Computed values

formula	symmetry	case	measured	functional	remark	result
β-potassium carbonate	-	+1% uniaxial strain along [010]	-	r²SCAN	-	calculated bandgap energy 4.65 eV
ordered In0.5Ga0.5Sb	P3m1	+3% uniaxial strain along [1-100], other dimensions held	-	GGA-PBE	without LO-TO splitting	highest-frequency Γ mode without LO–TO splitting 187 cm^-1
W2Mo2S7Se	Pm	-3% uniaxial strain along [010], other dimensions held	-	HSE06@PBE	-	calculated minimum direct energy gap 1.709 eV
niobium oxyphosphate (NbPO5)	C2/c	-	-	GGA-PBEsol	-	effective mass of electrons 0.85 m0
potassium hexachlorostannate (K2SnCl6)	Fm-3m	+2.4% uniaxial strain along [110], other dimensions held	-	HSE	-	calculated minimum direct energy gap 3.657 eV
BiLiBr4	-	2D slab	-	HSE	-	calculated bandgap energy 3.32 eV
ordered MoS0.5Se1.5	Pmn2_1	-2.4% biaxial strain in the (001) plane	-	GFN1-xTB (tight binding)	doubtful: it relaxed to a cell whose proportions differ from the given one's by over 8%	calculated minimum direct energy gap 1.236 eV
beta-Sn3N4	P63/m	-	Sn3N4 (Fd-3m): band gap = 1.6 eV (powder, soft X-ray absorption and emission spectroscopy)	HSE06@PBE	-	calculated bandgap energy 1.30 eV
PdCoPt3Ni3	P-4m2	-	-	GGA-PBEsol	-	electronic density of states near the Fermi level (within about 0.2 eV) 1.167 states/eV per atom; spin polarization near EF -55.26 %; largest on-site spin moment 2.034 μB
ScCd3C	Pm-3m	-	-	DFT-LDA	-	electronic density of states near the Fermi level (within about 0.2 eV) 0.437 states/eV per atom
HgSnSeTe	-	2D slab	-	GGA-PBEsol	doubtful	valence band maximum below the vacuum level 4.66 eV
cubic barium titanate	Pm-3m	-0.8% uniaxial strain along [110]	unstrained BaTiO3 (Pm-3m): volume = 13.14 Å³/atom (298 K, diffraction)	r²SCAN	-	atomic volume 12.7 Å³ per atom
SnCu2Ag	F-43m	-	-	PET-OMat-S (machine-learned potential)	-	softest optical mode frequency at q = 0 (negative if unstable) 91.67 cm^-1
Al2Cu4AgNi	R3m	+1.6% uniaxial strain along [11-20]	-	GGA-PBEsol	-	cell length a 4.113 Å; length of lattice vector c 20.33 Å; theoretical density 7.837 g cm⁻³; mean nearest-neighbour distance 2.479 Å; shortest Ni–X distance (X in the first shell) 2.459 Å; longest Ni bond length in the first coordination shell 2.971 Å
SnInAg5Sb	Pmm2	-	-	SCAN	doubtful: it includes the strain energy of another functional's geometry	E_form 0.07 eV/atom
Ga2InN3	Cm	-	-	GGA-PBE	-	atomic volume 13.1 Å³ per atom
SnSi	F-43m	-4.5% biaxial strain in the (111) plane, other dimensions held	-	GGA-PBEsol	-	mean nearest-neighbour distance 2.512 Å; shortest Sn–X distance (X in the first shell) 2.512 Å; longest Sn bond length in the first coordination shell 2.542 Å
AlFeBi2O6	R3	-	-	MACE-MPA-0 (machine-learned potential)	-	elastic modulus C44 41.16 GPa; Poisson's ratio (Hill) 0.299; isotropic aggregate VP 4.591 km s⁻¹; polycrystalline shear wave velocity 2.456 km s⁻¹; Debye temperature from elastic constants 353.3 K
MnHgSeTe	P3m1	-	-	GGA-PBEsol	-	softest optical mode frequency at q = 0 (negative if unstable) 27.39 cm^-1
w-BN	P63mc	+2.4% uniaxial strain along [1-100]	BN (hexagonal (layered), P63/mmc): smallest direct gap = 6.42 eV (film, 300 K, photocurrent excitation spectroscopy)	GW (G0W0@PBEsol)	-	calculated minimum direct energy gap 9.687 eV
InNi6As	P4/mmm	+2.4% biaxial strain in the (100) plane, other dimensions held	-	GGA-PBEsol	-	E_strain 15.81 meV/atom; mean in-plane stress (negative in compression) 8.902 GPa
ordered Hf0.5Zr0.25Ti0.25O2	P-42m	+0.75% uniaxial strain along [100]	-	PET-OMAD-S (machine-learned potential)	-	E_strain 0.559 meV/atom; σ (uniaxial, tension positive) 2.117 GPa
PbGe2C	P3m1	-2% biaxial strain in the (0001) plane	-	rev-vdW-DF2	-	relative change in the (0001) interplanar spacing 1.275 %
Cu3Rh	Cmmm	-0.75% biaxial strain in the (001) plane	-	GGA-PBE	-	atomic volume 12.5 Å³ per atom
MoCo2Al	Fm-3m	+3% uniaxial strain along [001]	-	GGA-PBE	-	calculated bandgap energy 0.00 eV
ordered Sc0.5Ga0.5N	P3m1	-	-	HSE	-	calculated minimum direct energy gap 3.455 eV
CoPd2Si6	Immm	-	-	DFT-LDA	doubtful: it includes the strain energy of another functional's geometry	E_form -0.41 eV/atom
wurtzite gallium nitride	P6_3mc	+4.5% shear strain between [1-100] and [0001]	-	GFN1-xTB (tight binding)	-	E_strain 3.454 meV/atom; τ 1.893 GPa
spinel sodium tungstate	-	-4.5% uniaxial strain along [111]	-	r²SCAN	-	calculated bandgap energy 5.68 eV
γ-stannous fluoride	P4_12_12	+1.5% uniaxial strain along [001]	-	GGA-PBEsol	-	effective mass of electrons 0.66 m0
HfSi2O6	C222	-1% uniaxial strain along [010]	-	GGA-PBE	-	E_strain 0.390 meV/atom; σ (uniaxial, tension positive) -0.742 GPa
SnTiS4	I-4	-	-	r²SCAN	-	softest optical mode frequency at q = 0 (negative if unstable) 80.53 cm^-1